First-principles data

Calculations on Magnéli phase V₅O₉ with optB88-vdW yield a volume of 10.1 Å³/atom. Experiment gives V5O9 (P-1) a volume of 10.09 Å³/atom (diffraction). Calculations on helvite (Be₃Mn₄Si₃O₁₂S) with DFT-PBE (remark: in its own antiferromagnetic order) yield a net magnetic moment of 0.00 μB/atom. With r²SCAN+D3, we obtain for alpha-Al₂O₃ an isotropic shear modulus of 169 GPa, an isotropic Young's modulus of 416 GPa, an isotropic Poisson's ratio of 0.234, an elastic constant C11 of 508 GPa, an elastic constant C12 of 165 GPa and an elastic constant C13 of 123 GPa. In the lab, it shows a shear modulus of 163 GPa (corundum, polycrystal, 298 K), a Young's modulus of 400 GPa (corundum), a Poisson's ratio of 0.22 (α (corundum), 293 K), a C11 of 496.8 GPa (single crystal, 300 K), a C12 of 163 GPa (sapphire, single crystal) and a C13 of 112.2 GPa (trigonal, single crystal, 300 K). Calculations on Fe2MnGa [Fm-3m] with B3LYP (remark: in its own antiferromagnetic order) yield a net magnetic moment of 0.00 μB/atom.